Simulation summary

Calculations on B at the Ge position (BGe) (next to 1 Ge and 3 Sn) in SnGe3 (R3m, no. 160) (substituted fraction x = 1/21) with GGA-PBEsol yield a substitutional energy of 0.77 eV.
Calculations on the (110) surface of Ba2AgSb (Fm-3m) (11.6 Å film) with LDA yield a CBM depth below vacuum of 2.97 eV.
Calculations on hcp copper with vdW-DF-cx yield a theoretical band gap E_g of 0.00 eV. As measured, Cu (Fm-3m) has a band gap of 0 eV (a metal, no gap).
With PW91, we obtain for the orthorhombic indium(II) sulfide (010) surface (5.3 Å thick layer) a theoretical band gap E_g of 0.00 eV. In the lab, bulk InS (Pnnm) shows a band gap of 1.9 eV (single crystal, 300 K, optical measurements).
Calculations on the (11-20) surface of InGaSb2 (P3m1) (4.5 Å film) with GGA-PBEsol yield a theoretical band gap E_g of 1.33 eV. Experiment gives bulk Ga0.5In0.5Sb (alloy, F-43m) a band gap of 0.34 eV.
With GGA-PBE, we obtain for Mg3ZnO4 (Pm-3m, no. 221) (remark: doubtful: it includes the strain energy of another functional's geometry) an enthalpy of mixing ΔH_mix from the Fm-3m end members ZnO and MgO of -5.136 meV atom⁻¹.
With vdW-DF-cx, we obtain for the (11-20) surface of RuCoNi (P3m1) (5.1 Å film) a workfunction of 4.21 eV.
Calculations on the Nb2Mo3 (100) surface (C2/m, no. 12) (6.5 Å thick layer) with r2SCAN+rVV10 yield a density of electronic states g(E) within roughly 0.2 eV on either side of the Fermi level of 1.132 states/eV per atom.
With GGA-PBE, we obtain for the (110) surface of galena (lead sulphide) (10.6 Å thick layer) an ionization potential (IP) of 4.35 eV. As measured, PbS (Fm-3m) has an ionisation energy of 5 eV (photoemission threshold).
With GGA-PBE, we obtain for the zinc-blende gallium(III) nitride (110) surface (F-43m, no. 216) (8.0 Å thick layer) an ionization potential (IP) of 5.72 eV. In the lab, GaN (P63mc) shows an ionisation energy of 7.5 eV (p-type; sum of electron affinity and band gap).
With LDA, we obtain for the (010) surface of bismuth selenide iodide (BiSeI) (Pnma, no. 62) (6.3 Å thick layer) a CBM depth below vacuum of 4.46 eV. In experiments on BiSeI (Pnma), the electron affinity is 4.1 eV (film, UPS ionisation energy minus the measured optical gap).
With PBE+D3(BJ), we obtain for I at the Te position (ITe) in zirconium(IV) telluride (ZrTe2) (P-3m1, no. 164) (-0.75% (0001) epitaxial strain, dopant fraction 1/18) a substitutional energy of -0.46 eV.